{"compound": "In2NP", "space_group": "P-4m2", "method": "revPBE", "ΔEf [eV per atom]": 0.05}
{"compound": "MgZn5Se6", "space_group": "Pmm2", "method": "PBE+D2", "remark": "doubtful: it includes the strain energy of another functional's geometry", "ΔEf [eV per atom]": -0.73}
{"compound": "CrBr3", "system": "sheet", "method": "HSE06", "CBM depth below vacuum [eV]": 4.64}
{"compound": "Gd2RuGa3", "space_group": "P6_3/mmc", "method": "PBE+U", "magnetic moment per atom [μ_B/atom]": 2.42}
{"compound": "SrCaRu2O6", "space_group": "I-42m", "system": "biaxial ε∥ = +1.2%, (001) plane", "method": "PBE", "V/N [Å3/atom]": 12.2}
{"compound": "Co2AgSn", "space_group": "Fm-3m", "method": "LAK", "remark": "not the ground state; doubtful: the cell isn't fully relaxed", "electronic density of states near the Fermi level (within about 0.2 eV) [states/eV per atom]": 1.693, "Fermi velocity averaged over the Fermi surface [10⁵ m/s]": 2.229, "spin polarization ratio near the Fermi energy [%]": -84.39, "maximum local spin moment [μB]": 1.938}
{"compound": "Nb2TiWO8", "space_group": "Cm", "system": "under uniaxial strain of +1.5% in the [001] direction, other dimensions fixed", "method": "PBEsol", "electronic density of states near the Fermi level (within about 0.4 eV) [states/eV per atom]": 0.350, "longitudinal stress in uniaxial tension (+) or compression (−) [GPa]": 3.935}
{"compound": "Ti4AgCu3", "space_group": "Amm2", "system": "+2% biaxial strain in the (001) plane", "method": "PBEsol", "electronic density of states near the Fermi level (within about 0.2 eV) [states/eV per atom]": 0.604, "strain energy [meV atom⁻¹]": 5.738, "average in-plane stress (tensile positive) [GPa]": 3.365}
{"compound": "Hf2Si2SeS", "space_group": "P4mm", "system": "ε_[001] = +1.5%, uniaxial", "method": "SCAN", "lowest q = 0 optical phonon frequency ν_opt (minus sign if imaginary) [cm^-1]": 92.40}
{"compound": "In2AlN2Sb", "space_group": "Imm2", "method": "PET-OMat-S (machine-learned potential)", "ΔEf [eV per atom]": -0.02}
{"compound": "TaNbAsP", "space_group": "Imm2", "system": "+0.5% biaxial strain in the (100) plane", "method": "LDA", "remark": "doubtful: the k-mesh, or the interpolation on it, may be too coarse", "electronic density of states near the Fermi level (within about 0.2 eV) [states/eV per atom]": 0.146}
{"compound": "Sc4AlN5", "space_group": "I4/mmm", "method": "SevenNet-l3i5+D3(BJ) (machine-learned potential)", "lowest q = 0 optical phonon frequency ν_opt (minus sign if imaginary) [cm^-1]": -141.5}
{"compound": "Sc2Ga2YN5", "space_group": "I-4m2", "method": "SevenNet-l3i5 (machine-learned potential)", "elastic tensor component C44 [GPa]": 61.68, "Poisson's ratio (Voigt–Reuss–Hill average)": 0.344, "speed of sound (longitudinal, polycrystalline) [km s⁻¹]": 6.898, "polycrystalline transverse sound velocity [km s⁻¹]": 3.364, "θD from elastic constants [K]": 464.8}
{"compound": "CaZnSn2", "space_group": "P4/mmm", "method": "optB88-vdW", "remark": "doubtful", "Fermi velocity averaged over the Fermi surface [10⁵ m/s]": 6.821}
{"compound": "SiSbAsO7", "space_group": "P6_3", "system": "biaxial ε∥ = +2.4%, (11-20) plane", "method": "PET-MAD-S 1.6 (machine-learned potential)", "V/N [Å3/atom]": 14.2}
{"compound": "WTaC2", "space_group": "R-3m", "method": "LAK", "electronic density of states near the Fermi level (within about 0.2 eV) [states/eV per atom]": 0.346, "Fermi velocity averaged over the Fermi surface [10⁵ m/s]": 8.108}
{"compound": "ReMoS2Se2", "space_group": "P3m1", "method": "optB88-vdW", "density of states at the Fermi level [states/eV per atom]": 0.776}
{"compound": "AgSbNb2O7", "space_group": "I-4m2", "system": "at 2.5 GPa", "method": "LDA", "V/N [Å3/atom]": 13.5}
{"compound": "cubic BaCl2", "space_group": "Fm-3m", "system": "ε_[001] = -0.75%, uniaxial", "method": "r²SCAN", "calculated VBM–CBM gap [eV]": 5.98}
{"compound": "wurtzite CdS", "system": "+2.4% (11-20) biaxial strain, out-of-plane dimension fixed", "method": "PBEsol", "average nearest-neighbour interatomic distance [Å]": 2.562, "minimum first-shell coordination distance d_min of Cd [Å]": 2.562, "longest center-to-vertex distance in the Cd coordination polyhedron [Å]": 2.576}
{"compound": "GaAlSb2", "space_group": "P3m1", "method": "PW91", "G_VRH [GPa]": 28.03, "VRH Young's modulus [GPa]": 70.07, "elastic tensor component C11 [GPa]": 89.21, "elastic tensor component C12 [GPa]": 29.74, "elastic tensor component C13 [GPa]": 20.04, "elastic tensor component C33 [GPa]": 102.5}
{"compound": "Sr2TiNbO6", "space_group": "P4/mmm", "system": "+0.75% biaxial strain in the (001) plane", "method": "MACE-MPA-0 (machine-learned potential)", "strain energy [meV atom⁻¹]": 1.602, "average in-plane stress (tensile positive) [GPa]": 2.591}
{"compound": "Hg3Zn3S5Se", "space_group": "P3m1", "method": "PET-OMat-S (machine-learned potential)", "remark": "without LO-TO splitting", "ω_max(Γ) [cm^-1]": 309}
{"compound": "Cs2Sn2Br3I3", "space_group": "Pmmm", "system": "+1.5% biaxial strain in the (001) plane, other dimensions held", "method": "HSE06@PBE", "calculated smallest valence-to-conduction band gap at the same k-point [eV]": 1.107, "measured": "unstrained Cs2Sn2Br3I3 (alloy, Pm-3m): band gap = 1.56 eV (diffuse reflectance)"}
{"compound": "Li2TaNbO6", "space_group": "R3", "system": "ε_[0001] = +1.6%, uniaxial", "method": "HSE06@PBE", "calculated smallest valence-to-conduction band gap at the same k-point [eV]": 5.460}
{"compound": "SiSn", "space_group": "P3m1", "system": "biaxial ε∥ = -0.5%, (0001) plane", "method": "PBE", "cell parameter a [Å]": 4.264, "unit-cell edge length c [Å]": 14.03, "ρ_calc [g/cc]": 4.412, "average nearest-neighbour interatomic distance [Å]": 2.551, "minimum first-shell coordination distance d_min of Sn [Å]": 2.616, "longest center-to-vertex distance in the Sn coordination polyhedron [Å]": 2.878}
{"compound": "Al2AsSb", "space_group": "P3m1", "method": "PET-OMat-S+D3(BJ) (machine-learned potential)", "elastic tensor component C44 [GPa]": 28.39, "Poisson's ratio (Voigt–Reuss–Hill average)": 0.279, "calculated Vickers hardness (empirical relation) [GPa]": 4.791, "speed of sound (longitudinal, polycrystalline) [km s⁻¹]": 5.074, "polycrystalline transverse sound velocity [km s⁻¹]": 2.809, "θD from elastic constants [K]": 315.0}
{"compound": "Ta2O5", "space_group": "Pmmn", "method": "SevenNet-0+D3(BJ) (machine-learned potential)", "remark": "doubtful", "V/N [Å3/atom]": 14.0, "measured": "Ta2O5 (Pmmm): volume = 12.73 Å³/atom (diffraction)"}
{"compound": "MgLi2", "space_group": "Fd-3m", "system": "biaxial ε∥ = +2%, (001) plane", "method": "PBEsol", "remark": "without LO-TO splitting", "ω_max(Γ) [cm^-1]": 484}
{"compound": "Sr2MnZn2F10", "space_group": "C2/m", "method": "PBE+U", "magnetic moment per atom [μ_B/atom]": 0.00}
{"compound": "Ca4Ni4Ge3", "space_group": "Cmcm", "method": "PBE", "magnetic moment per atom [μ_B/atom]": 0.00}
{"compound": "SnSi3C4", "space_group": "P3m1", "system": "+3% (0001) biaxial strain, out-of-plane dimension fixed", "method": "PBEsol", "strain energy [meV atom⁻¹]": 30.70, "average in-plane stress (tensile positive) [GPa]": 13.15}